Formula & Symmetry & System & Functional & Remark & Result & experiment \\
\hline
(100) LaPt$_2$ZnSi surface & P4/nmm & 4.2 Å thick & r2SCAN meta-GGA & - & work function 3.60 eV & - \\
(010) ordered CdSe$_{0.2}$Te$_{0.8}$ surface & Imm2 & 11.3 Å thick & HSE06 hybrid DFT & - & theoretical band gap 1.93 eV & bulk CdSe0.2Te0.8 (alloy, F-43m): band gap 1.43 eV (photoluminescence) \\
NaIO3 & Pnma & (100) surface, 6.4 Å film & r2SCAN meta-GGA & - & electron affinity 3.14 eV & - \\
ordered W$_{0.5}$Mo$_{0.5}$S$_{1.5}$Te$_{0.5}$ & Pm & ultrathin sheet, 2 ML & rev-vdW-DF2 & - & ionization energy 6.01 eV & - \\
RbGaBiH & P3m1 & - & HSE06 hybrid DFT & - & formation energy -0.30 eV/atom & - \\
InGa$_2$P$_2$Sb & Imm2 & - & HSE06 hybrid DFT & - & theoretical band gap 0.81 eV & - \\
Rb$_2$SrSn$_2$Se$_4$ & C2/m & I replacing Se (I$_{\mathrm{Se}}$) (7-fold site), 1 of 12 replaced & r2SCAN+rVV10 & - & net spin moment of the cell 1 μB; largest spin moment on one atom 0.270 μB & - \\
UNiPt4 & F-43m & - & rVV10 & doubtful: the cell and its end members may not have kept one structure & energy of mixing from UPt5 and UNi5 in the F-43m structure 98.04 meV/atom & - \\